First-principles data

When LiInTe2 (P-4m2) is calculated with r²SCAN+rVV10, the V/N is 32.4 A^3/atom. When Ag4AlTe2I3 (I-4m2) is calculated with r²SCAN+rVV10, the V/N is 32.7 A^3/atom. When LiBaP (P4/nmm) is calculated with HSE, the V/N is 24.5 A^3/atom. We ran r²SCAN on Ag20Bi2RhThF32 (I-42m) and found that its V/N is 14.8 A^3/atom. We ran r²SCAN on Zr4Tc7Ge6 (Im-3m) and found that its V/N is 16.3 A^3/atom. We ran r²SCAN on CsBaPtAu (Pmmn) and found that its V/N is 34.0 A^3/atom. When La3Nb4C7 (Immm) is calculated with r²SCAN, the V/N is 15.6 A^3/atom. We ran r²SCAN on YZr5N8 (Pmn2_1) and found that its V/N is 12.9 A^3/atom. When MoTeO6 (R-3) is calculated with r²SCAN, the V/N is 12.1 A^3/atom. When Pt6Al3Ge2Si (P2_1) is calculated with r²SCAN, the V/N is 15.0 A^3/atom. We ran r²SCAN on monoclinic MgB12C2 and found that its V/N is 7.4 A^3/atom. We ran r²SCAN on Y3In2 (P4/mbm) and found that its V/N is 29.0 A^3/atom. We ran r²SCAN+rVV10 on Ag2PbBeS4 (I-4) and found that its V/N is 21.6 A^3/atom. In experiments on BaS2 (C2/c), the volume is 29.04 Å³/atom (diffraction). When BaS2 (C2/c) is calculated with r²SCAN, the V/N is 29.8 A^3/atom. In experiments on Mg2SiO4 (Pnma), the volume is 10.34 Å³/atom (296 K, diffraction). When Mg2SiO4 (R-3) is calculated with r²SCAN, the V/N is 12.4 A^3/atom. When RbLa2InGeTe2 (P63/mmc) is calculated with r²SCAN+rVV10, the V/N is 34.3 A^3/atom.